DFT results

## TlIn3PAs3 (space group Amm2)
GFN1-xTB (tight binding) results
shear modulus (Hill average): 18.40 GPa
Young's modulus (Hill average): 49.38 GPa
Poisson's ratio (Hill average): 0.342
longitudinal speed of sound in a polycrystal: 3.603 km/s
transverse speed of sound in a polycrystal: 1.766 km/s
elastic Debye temperature: 193.7 K

## monoclinic RhAl (space group No. 12)
GGA-PBEsol results
density of states within about 0.2 eV of the Fermi level: 0.508 states/eV per atom
mean Fermi velocity: 5.028 10⁵ m/s

## tetragonal Sb2S2Te (space group No. 139), under 3 GPa
PET-MAD-S 1.6 (machine-learned potential) results
volume: 24.2 Å³/atom

## rhombohedral Sc2O3 (scandium oxide) (space group No. 167)
GGA-PBE results
volume: 12.0 Å³/atom
measured: Sc2O3 (Ia-3): volume = 11.96 Å³/atom (diffraction)

## rhombohedral GaGeInO4 (space group No. 160)
SevenNet-0 (machine-learned potential) results
lowest optical phonon at the zone centre (negative if imaginary): 55.62 cm⁻¹

## alpha-germanium telluride (space group No. 160)
GGA-PBEsol results
theoretical smallest direct gap: 0.605 eV

## TiMnB3C (space group Pbam)
GGA-PBE results
volume: 8.1 Å³/atom

## tetragonal SnZr3Ba4O12 (space group No. 123), biaxially strained by -2% in the (001) plane
GGA-PBEsol results
lattice constant a: 4.090 Å
lattice constant c: 16.80 Å
density: 6.700 g/cm³
mean distance to the nearest neighbour: 2.223 Å
shortest distance from Ba to its first shell of neighbours: 2.892 Å
longest distance from Ba to its first shell of neighbours: 2.951 Å

## hexagonal MoW2NbS8 (space group No. 187)
GFN1-xTB (tight binding) results
remark: doubtful: it relaxed to a cell whose proportions differ from the given one's by over 8%
lowest optical phonon at the zone centre (negative if imaginary): 13.22 cm⁻¹

## HfZr3S8 (space group P1), -2.4% uniaxial strain along [100]
GFN1-xTB (tight binding) results
volume: 20.9 Å³/atom

## tetragonal CuAgRbBr4 (space group No. 131)
r²SCAN results
density: 3.912 g/cm³
mean distance to the nearest neighbour: 2.625 Å
lattice constant a: 7.236 Å
lattice constant c: 9.349 Å

## orthorhombic Ti2ZrSrBa2O9 (space group No. 65)
vdW-DF results
remark: doubtful
hole mass (harmonic mean over directions): 1.321 m_e

## monoclinic SnGe4Si7 (space group No. 8), +1.5% axial strain in the [010] direction
GFN1-xTB (tight binding) results
theoretical smallest direct gap: 0.353 eV

## Sn7Si5 (space group C2)
GGA-PBEsol results
shear modulus (Hill average): 34.33 GPa
Young's modulus (Hill average): 85.74 GPa
Poisson's ratio (Hill average): 0.249
Vickers hardness (empirical estimate): 5.183 GPa
longitudinal speed of sound in a polycrystal: 4.625 km/s

## cubic ZnTlY3P4 (space group No. 215), +1.6% (001) biaxial strain, out-of-plane dimension fixed
GGA-PBE results
theoretical smallest direct gap: 1.800 eV

## h-tungsten trioxide (space group No. 191)
DFT-LDA results
elastic constant C44: 58.87 GPa
Poisson's ratio (Hill average): 0.248
longitudinal speed of sound in a polycrystal: 7.389 km/s
transverse speed of sound in a polycrystal: 4.276 km/s
elastic Debye temperature: 574.2 K
measured: WO3 (phase not stated): Debye temperature = 380 K (1 to 55 K, calorimetric, heat capacity)

## tetragonal Cd7Sb (space group No. 123)
MACE-MPA-0 (machine-learned potential) results
formation energy: 0.04 eV/atom

## hexagonal Sr2KAsI2 (space group No. 187)
GGA-PBE results
theoretical smallest direct gap: 1.071 eV

## HfSSe, sheet, +2.4% biaxial strain in its plane
GGA-PBE results
lowest optical phonon at the zone centre (negative if imaginary): 102.2 cm⁻¹

## TaAg (space group Cmmm), on the lattice of WAg
r²SCAN results
mean distance to the nearest neighbour: 2.686 Å
mean distance from the Ta site to its 14 nearest neighbours: 2.976 Å

## cubic WHfEuKO6 (space group No. 216)
LAK results
largest spin moment on one atom: 6.453 μB

## tetragonal NiPtFe6 (space group No. 123)
EAM (force field) results
remark: doubtful: it relaxed to a cell whose proportions differ from the given one's by over 8%
lowest optical phonon at the zone centre (negative if imaginary): 99.94 cm⁻¹

## monoclinic Sn4SSe7 (space group No. 5)
GGA-PBE results
hole mass (harmonic mean over directions): 0.561 m_e

## IrPtCu6 (space group P-6m2)
PET-OMat-S (machine-learned potential) results
elastic constant C44: 42.55 GPa

## high-temperature clinoenstatite (magnesium metasilicate) (space group No. 15)
LAK results
remark: doubtful: it includes the strain energy of another functional's geometry
formation energy: -3.12 eV/atom
measured: MgSiO3 (enstatite (orthorhombic), Pbca): formation enthalpy = -1545.6 kJ/mol (298.15 K)

## tetragonal silver gallium sulfide, +2% (001) biaxial strain, out-of-plane dimension fixed
DFT-LDA results
mean distance to the nearest neighbour: 2.361 Å
shortest distance from Ga to its first shell of neighbours: 2.312 Å
longest distance from Ga to its first shell of neighbours: 2.312 Å

## SnC2O6 (space group C222), at 2.5 GPa
r²SCAN results
theoretical band gap: 2.36 eV

## orthorhombic NbTaN2 (space group No. 59)
WC results
density of states within about 0.2 eV of the Fermi level: 0.428 states/eV per atom

## NbReS2Te2, free-standing 2D crystal, biaxial in-plane strain ε = +3.6%
HSE results
theoretical smallest direct gap: 1.625 eV

## rock-salt SnS (space group Fm-3m)
PET-MAD-S 1.6 (machine-learned potential) results
shear modulus (Hill average): 28.00 GPa
Young's modulus (Hill average): 72.01 GPa
energy relative to the Pnma structure: 82.22 meV/atom
Poisson's ratio (Hill average): 0.286
longitudinal speed of sound in a polycrystal: 4.296 km/s
transverse speed of sound in a polycrystal: 2.352 km/s
measured: SnS (Pnma): shear modulus = 23.1 GPa (at room temperature, from the speeds of sound, on a sintered polycrystal), Young's modulus = 39.6 GPa (ultrasonic pulse echo), Poisson's ratio = 0.251 (polycrystal, 97% dense, ultrasonic longitudinal and transverse speeds), longitudinal speed of sound = 3715 m/s (ultrasonic pulse echo), transverse speed of sound = 1701 m/s (ultrasonic pulse echo)

## cubic CsPbF3 (space group Pm-3m)
GGA-PBEsol results
density: 5.948 g/cm³
mean distance to the nearest neighbour: 2.601 Å
lattice constant a: 4.804 Å
mean distance from the Pb site to its 6 nearest neighbours: 2.402 Å
measured: density = 6 g/cm³, a = 4.8 Å

## alpha-NaOH (space group Cmcm), +5.4% shear strain between [100] and [010]
GGA-PBE results
energy relative to the unstrained cell: 0.758 meV/atom
shear stress: 0.410 GPa